{"compound": "hafnium silicate", "space_group": "I4₁/amd", "system": "+0.75% uniaxial deformation along [110]", "experiment": "unstrained HfSiO4 (I41/amd): volume 10.73 Å³/atom (diffraction)", "method": "DFT-r2SCAN", "average volume per atom [Å3/atom]": 10.7}
{"compound": "In₆ZnBa", "space_group": "P4/mmm", "method": "DFT-PBEsol", "calculated bandgap [eV]": 0.00}
{"compound": "Nb₂Ta₂SiC₂", "space_group": "R3m", "system": "+2.4% (0001) biaxial strain, out-of-plane dimension fixed", "method": "DFT-r2SCAN", "remark": "doubtful", "strain-induced change in total energy [meV per atom]": 22.90}
{"compound": "PbSrGe₂O₆", "space_group": "Fm3̄m", "method": "DFT-HSE06", "formation energy per atom [eV/atom]": -1.83}
{"compound": "NiVO4", "space_group": "P2/c", "method": "PBEsol+DMFT", "highest long-lived on-site d-electron moment in the paramagnetic (PM) phase [μB]": 0.862, "instantaneous d-shell moment (maximum over sites) [μB]": 1.401, "QP mass enhancement": 2.901}
{"compound": "Al₂Mn₂La₂C", "space_group": "C2/m", "system": "↑↓↑↓ spin stacking of (010) planes", "method": "DFT-PBEsol", "ρ [g/cc]": 5.681, "average nearest-neighbor distance [Å]": 2.264}
{"compound": "Y2S2Te", "space_group": "P-3m1", "method": "mTASK", "calculated bandgap [eV]": 2.88}
{"compound": "Ba4Zr3O10", "space_group": "I4/mmm", "method": "rigid-ion Morse (force field)", "remark": "without LO-TO splitting", "ω_max(Γ) [cm^-1]": 827}
{"compound": "MgCa₄SrS₆", "space_group": "C2/m", "method": "DFT-PBEsol", "remark": "doubtful", "electron effective mass m* [m_e]": 0.41}
{"compound": "Ga₃In₂P₅", "space_group": "Imm2", "system": "(100) in-plane biaxial strain of -1.6%", "method": "DFT-HSE06", "average volume per atom [Å3/atom]": 21.9}
{"compound": "Sc₂TeSe", "space_group": "P1", "method": "DFT-HSE06", "calculated bandgap [eV]": 0.00}
{"compound": "Al₃InBN₅", "space_group": "R3m", "method": "HSEsol", "calculated bandgap [eV]": 2.29}
{"compound": "GeHfO₃", "space_group": "Pm3̄m", "method": "DFT-PBEsol", "electron effective mass m* [m_e]": 0.27}
{"compound": "2H-gallium antimonide", "experiment": "GaSb (F-43m): density 5.6137 g/cm³ (single crystal, 298 K)", "method": "DFT-r2SCAN", "ρ [g/cc]": 5.516, "average nearest-neighbor distance [Å]": 2.652, "lattice parameter a [Å]": 4.321, "c [Å]": 7.128, "⟨d⟩ from the Ga site to its 4 NNs [Å]": 2.655}
{"compound": "Zn₂SbTi₃O₈", "space_group": "R3̄m", "system": "(101̄0) in-plane biaxial strain of +2%", "method": "PBEsol+DMFT", "highest long-lived on-site d-electron moment in the paramagnetic (PM) phase [μB]": 0.341, "instantaneous d-shell moment (maximum over sites) [μB]": 1.337, "QP mass enhancement": 1.575}
{"compound": "In₂K₂S₃Te", "space_group": "C2", "system": "(010) in-plane biaxial strain of +2%", "method": "DFT-r2SCAN", "strain-induced change in total energy [meV per atom]": 3.037, "mean in-plane stress σ_∥ (positive = tensile) [GPa]": 0.782}